{"compound": "MoPt", "space_group": "Pmma", "method": "r2SCAN", "longest distance from Mo to its first shell of neighbours [Å]": 2.832}
{"compound": "PbNb2O6", "space_group": "C2/m", "experimental value": "PbNb2O6 (R3m): volume = 13.62 Å³/atom (diffraction)", "method": "r2SCAN", "volume [Å³ per atom]": 14.9}
{"compound": "Ga2AlN3", "space_group": "I-4m2", "system": "at 7.5 GPa", "method": "PET-OMAD-S (machine-learned potential)", "mean lattice thermal conductivity at 300 K [W/(m K)]": 128.2, "lattice thermal conductivity across the c axis at 300 K [W/(m K)]": 141.8, "mean lattice thermal conductivity at 300 K with a single isotope of each element [W/(m K)]": 141.3}
{"compound": "BaSrCdSb2", "space_group": "Cm", "method": "r2SCAN", "volume [Å³ per atom]": 36.4}